Benchmark for EuI2 (P21/c)

Formation energy
- lab: -574.6 kJ/mol, or -1.985 eV/atom (formation enthalpy, 298 K, Knudsen effusion)
- calculated, DFT (PBE): -1.618 eV/atom
- calculated, r2SCAN+rVV10: -1.852 eV/atom

Volume
- lab: 41.04 Å³/atom (diffraction)
- calculated, DFT (PBE): 42.86 Å³/atom
- calculated, CHGNet 0.3.0 (machine-learned potential): 42.42 Å³/atom
- calculated, DFT (PBEsol): 38.59 Å³/atom
- calculated, r2SCAN+rVV10: 39.82 Å³/atom

Density
- lab: 5.5 g/cm³ (monoclinic, 298 K)
- calculated, DFT (PBEsol): 5.82 g/cm³
- calculated, DFT (PBE): 5.24 g/cm³
- calculated, r2SCAN+rVV10: 5.64 g/cm³